LDA run on CsCl-type AlRu finished: average volume per atom = 13 Å³ per atom [observed: volume 13.39 Å³/atom (diffraction)]
SevenNet-l3i5 (machine-learned potential) run on orthorhombic HfTiSi2O8 (Imm2, #44) finished: average volume per atom = 10 Å³ per atom
r2SCAN run on orthorhombic SnSi2Ge3 (Imm2, #44) finished: average volume per atom = 23 Å³ per atom
PET-OMat-S (machine-learned potential) run on Ta2NbGe3Si3 (C2) finished: average volume per atom = 16 Å³ per atom
PBE run on trigonal Cd3S2Se (P3m1, #156) finished: average volume per atom = 27 Å³ per atom
PBE run on Al2PAs (R3m) finished: average volume per atom = 22 Å³ per atom
PET-OMat-S (machine-learned potential) run on monoclinic In3P2Sb (Pm, #6) finished: average volume per atom = 30 Å³ per atom
PBEsol run on tetragonal KSbF6 (P42/mcm, #132) finished: average volume per atom = 17 Å³ per atom